crystal, symmetry, theory, remark, result, measured
roaldite (Fe4N), -, HSE06+D3, -, formation energy -0.08 eV per atom, formation enthalpy = -10.5 kJ/mol (298 K)
hexagonal close-packed Os, -, vdW-DF2, -, bulk modulus 322 GPa, "bulk modulus = 405 GPa (300 K, resonant ultrasound spectroscopy and pulse-echo)"
AlB2-type YB2, #191, BLYP, -, volume 12.4 Å³ per atom, volume = 12.12 Å³/atom (diffraction)
CrF3, #167, r2SCAN meta-GGA, in its own antiferromagnetic order, net magnetic moment 0.00 μB per atom, -
K4GeP4S12, #15, optB88-vdW, -, computed band gap 1.87 eV, K4GeP4S12 (monoclinic): band gap = 3.0 eV (single crystal)
cubic Cu3N, -, SCAN, -, lattice constant a 3.774 Å, "a = 3.814 Å (anti-ReO3 type, 130 K)"
Au2LaGe2, #139, optB88-vdW, -, lattice constant a 4.514 Å; lattice constant c 10.521 Å, "a = 4.422, c = 10.45 Å (ThCr2Si2-type tetragonal, 300 K, powder XRD)"
Heusler FeCo2Ge, #225, DFT-LDA, -, net magnetic moment 1.25 μB per atom, saturation moment per atom = 1.39 μB (at 4.2 or 5 K)
BeBr2, #72, r2SCAN+rVV10, -, lattice constant a 5.492 Å; lattice constant b 10.362 Å; lattice constant c 5.520 Å, "a = 5.569, b = 10.405, c = 5.543 Å (diffraction, on the paper's own axes)"
CuHg(SeO3)2, P21/c, optB86b-vdW, -, formation energy -0.73 eV per atom, -
CuSr2O2Br2, #139, "r2SCAN, with HSE06's ε∞", -, static dielectric constant 8.2, -
TiAl3-type Pd3Ta, -, BLYP, -, net magnetic moment 0.00 μB per atom, -
EuB6, #221, r2SCAN+D3, -, bulk modulus 161 GPa, "bulk modulus = 139 GPa (powder, 295 K, synchrotron X-ray diffraction to 30 GPa in neon)"
Ta2CaO6, #62, HSE06+D3, -, static dielectric constant 34.9, "Ta2CaO6 (phase not stated): static permittivity = 21.2 (ceramic, microwave frequency)"
AlSrLiF6, #163, HSE06+D3, -, lattice constant a 5.043 Å; lattice constant c 10.205 Å, "a = 5.084, c = 10.21 Å (LiCaAlF6 type)"
rocksalt LiI, -, "PET-OMat, harmonic, on a structure that the potential relaxed and DFT didn't", without LO-TO splitting, highest zone-center phonon frequency 121 cm⁻¹, "LiI (Fm-3m): highest zone-centre phonon = 144 cm⁻¹ (film, far-infrared transmission)"